Calculated properties

## In$_2$Ga$_3$N$_5$ (Imm2)
hybrid DFT (HSE06) results
theoretical widest gap near the Fermi level: 1.659 eV
theoretical gap between filled and empty levels: 1.659 eV
experiment: In2Ga3N5 (alloy, P63mc): band gap = 2.05 eV (film, optical transmission)

## wurtz-stannite copper zinc silicon sulfide, Ni$_\text{Zn}$ defect, 1/4 substitution
hybrid DFT (HSE06) results
theoretical widest gap near the Fermi level: 1.502 eV
theoretical gap between filled and empty levels: 1.502 eV
net spin moment of the cell: 2 μB
largest spin moment on one atom: 1.589 μB
experiment: undoped Cu2ZnSiS4 (wurtz-stannite, Pmn21): band gap = 3.1 eV (indirect, E parallel to c, extrapolated to 0 K)

## Y$_3$CuSnSeS$_6$ (P6$_3$), distant dopant pair
hybrid DFT (HSE06) results
theoretical widest gap near the Fermi level: 2.602 eV
theoretical gap between filled and empty levels: 2.602 eV
interaction energy of the pair (negative for attraction): -0.049 eV

## Cs$_2$TiBr$_5$I (I4mm), V$_\text{Cs}^{0}$ defect, 36-atom supercell
DFT (LDA) results
theoretical widest gap near the Fermi level: 1.127 eV
theoretical gap between filled and empty levels: 0.000 eV

## germanium (P4$_3$2$_1$2)
hybrid DFT (HSE06) results
theoretical widest gap near the Fermi level: 0.982 eV
theoretical gap between filled and empty levels: 0.982 eV

## CdHgSSe (Pm)
HISS+SOC results
theoretical widest gap near the Fermi level: 1.163 eV
theoretical gap between filled and empty levels: 1.163 eV

## LiCaCl$_3$ (R3c), V$_\text{Ca}^{0}$ defect, 40-atom supercell
DSH results
theoretical widest gap near the Fermi level: 6.846 eV
theoretical gap between filled and empty levels: 1.334 eV
net spin moment of the cell: 2 μB
largest spin moment on one atom: 0.425 μB

## Zn$_2$GeSiN$_4$ (Pm), Ge$_\text{Zn}^{0}$ defect (4-fold site), 32-atom supercell
DFT (PBEsol) results
theoretical widest gap near the Fermi level: 0.406 eV
theoretical gap between filled and empty levels: 0.144 eV

## K$_4$PbF$_6$ (R-3c)
CAM-B3LYP results
theoretical widest gap near the Fermi level: 9.070 eV
theoretical gap between filled and empty levels: 9.070 eV

## In$_7$Te$_{10}$ (R32), Ga$_\text{In}$ defect (site 3 of 3), 1/14 substitution
hybrid DFT (HSE06) results
theoretical widest gap near the Fermi level: 1.657 eV
theoretical gap between filled and empty levels: 1.657 eV

## monoclinic Ga2S3 (Cc), Hg substituting for Ga (site 1 of 2), 1 in 16
hybrid DFT (HSE06) results
theoretical widest gap near the Fermi level: 2.186 eV
theoretical gap between filled and empty levels: 0.576 eV
net spin moment of the cell: 1 μB
largest spin moment on one atom: 0.447 μB
experiment: undoped Ga2S3 (α, monoclinic, Cc): optical gap = 3.44 eV

## B$_3$N$_2$As (I-4m2), V$_\text{B}^{0}$ defect (next to 4 N), 30-atom supercell
GFN1-xTB (tight binding) results
theoretical widest gap near the Fermi level: 2.498 eV
theoretical gap between filled and empty levels: 0.000 eV